formula & symmetry & case & method & remark & result & expt. \\
\hline
RuRh & P2/m & - & PBE & - & volume 13.9 Å³ per atom & - \\
Au & Fm-3m & - & PBE & - & volume 18.2 Å³ per atom & volume 16.96 Å³/atom (diffraction) \\
Al$_4$AsSb$_3$ & R3m, #160 & - & PBEsol & without LO-TO splitting & ω$_{max}$(Γ) 353 1/cm & - \\
Ge$_9$Si & I$\bar{4}$m2, #119 & - & PET-OMAD-S (machine-learned potential) & - & C$_{44}$ 50.92 GPa; Voigt-Reuss-Hill Poisson ratio ν$_{VRH}$ 0.245; Vickers hardness (empirical model) 6.199 GPa; v$_L$ (polycrystal) 4.911 km s⁻¹; v$_t$ (polycrystal) 2.854 km s⁻¹; elastic-constant Debye temperature T$_D$ 334.1 K & - \\
Cs$_2$Te$_3$ & Cmc2$_1$, #36 & [100], [010] shear strain component = +0.75% & PBEsol & - & computed band-gap energy 0.52 eV & - \\
hexagonal lanthanum oxysulfide & - & - & PBE & - & ε$_s$ 17.4 & - \\
VBr3 & R-3 & - & rev-vdW-DF2 & - & volume 26.4 Å³ per atom & - \\
FeNi$_2$Ge & P4/mmm, #123 & - & PBEsol & not the ground state & length of lattice vector a 3.531 Å; unit-cell edge length c 3.586 Å; theoretical density 9.135 g/cm^3; mean distance to the closest neighbouring atom 2.496 Å; smallest first-neighbour distance of nickel 2.496 Å; distance from nickel to the furthest atom in its first coordination sphere 2.516 Å & - \\
In$_3$GaAs$_4$ & Amm2, #38 & - & PBEsol & - & volume 26.8 Å³ per atom & - \\
copper indium diselenide & Pmn2$_1$, #31 & - & PBEsol & - & computed band-gap energy 0.00 eV & CuInSe2 (phase not stated): band gap 1.04 eV (bulk) \\
KAg$_2$PS$_4$ & I$\bar{4}$2m, #121 & +3% (100) biaxial strain, out-of-plane dimension fixed & GLLB-SC & - & electron effective mass m* 0.26 m₀ & - \\
Ba$_2$ScNbO$_6$ & P4/mmm, #123 & +1% uniaxial strain parallel to [110] & PBE & - & ΔE vs. the undeformed cell 0.982 meV atom⁻¹; uniaxial stress (+ tensile, − compressive) 2.334 GPa & - \\